Simulation summary

Compound, Space group, System, experiment, Method, Remark, Result
B1 AgCl, -, -, "a = 5.54 Å (sodium chloride structure, 298 K)", LAK, -, cell length a 5.681 Å
TiAu2, "I4/mmm, no. 139", -, -, AM05, -, net magnetization 0.00 μB per atom
CaZn2, "Imma, no. 74", -, -, revPBE+D3, -, mean atomic volume 19.8 Å3/atom
NiCr2O4, Fd-3m, -, "NiCr2O4 (I41/amd): bulk modulus 183 GPa (powder, 300 K, synchrotron XRD in helium-loaded diamond-anvil cell)", optB88-vdW, -, incompressibility 186 GPa
CoFe2O4, "Imma, no. 74", -, -, "r2SCAN+U, at 300 K with vibrations", -, mean atomic volume 10.7 Å3/atom
B2 TiRu, Pm-3m, -, formation enthalpy -154 kJ/mol (by calorimetry), vdW-DF-cx, -, formation energy per atom -0.76 eV/atom
cubic perovskite CaTiO3, -, -, a = 3.897 Å (cubic perovskite), B3LYP, -, cell length a 3.871 Å
AuIn2, Fm-3m, -, "Debye temperature 187 K (CaF2 type, calorimetric, from 1.4-4.2 K heat capacity, low-temperature calorimetry)", revTPSS, -, longitudinal sound speed cl 3.14 km/s; speed of sound (shear) 1.45 km/s; Debye temperature 171 K
α-Mg3Sb2, -, -, "a = 4.54, c = 7.23 Å (trigonal)", PBEsol, -, cell length a 4.548 Å; lattice parameter c 7.187 Å
LuNiC2, "Amm2, no. 38", -, -, RPBE, -, mean atomic volume 11.9 Å3/atom
In6S7, "P21/m, no. 11", at the r²SCAN equilibrium geometry, band gap 0.75 eV (intrinsic dark conductivity), DD-r2SCANH with spin-orbit coupling, -, calculated electronic band gap 0.95 eV
fluorite-type CoSi2, "Fm-3m, no. 225", -, Debye temperature 510 K, BLYP, -, longitudinal sound speed cl 6.87 km/s; speed of sound (shear) 3.46 km/s; Debye temperature 482 K
SbSBr, "Pnma, no. 62", -, volume 26.18 Å³/atom (diffraction), BEEF-vdW, -, mean atomic volume 30.6 Å3/atom
hexagonal Pd2Ge, "P-62m, no. 189", -, -, PBE, -, formation energy per atom -0.53 eV/atom
1T-PtS2, -, -, formation enthalpy -109 kJ/mol (trigonal), PBE, it relaxed far from the starting structure, formation energy per atom -0.37 eV/atom
Heusler Co2TiAl, "Fm-3m, no. 225", -, -, r²SCAN, -, mean atomic volume 12.4 Å3/atom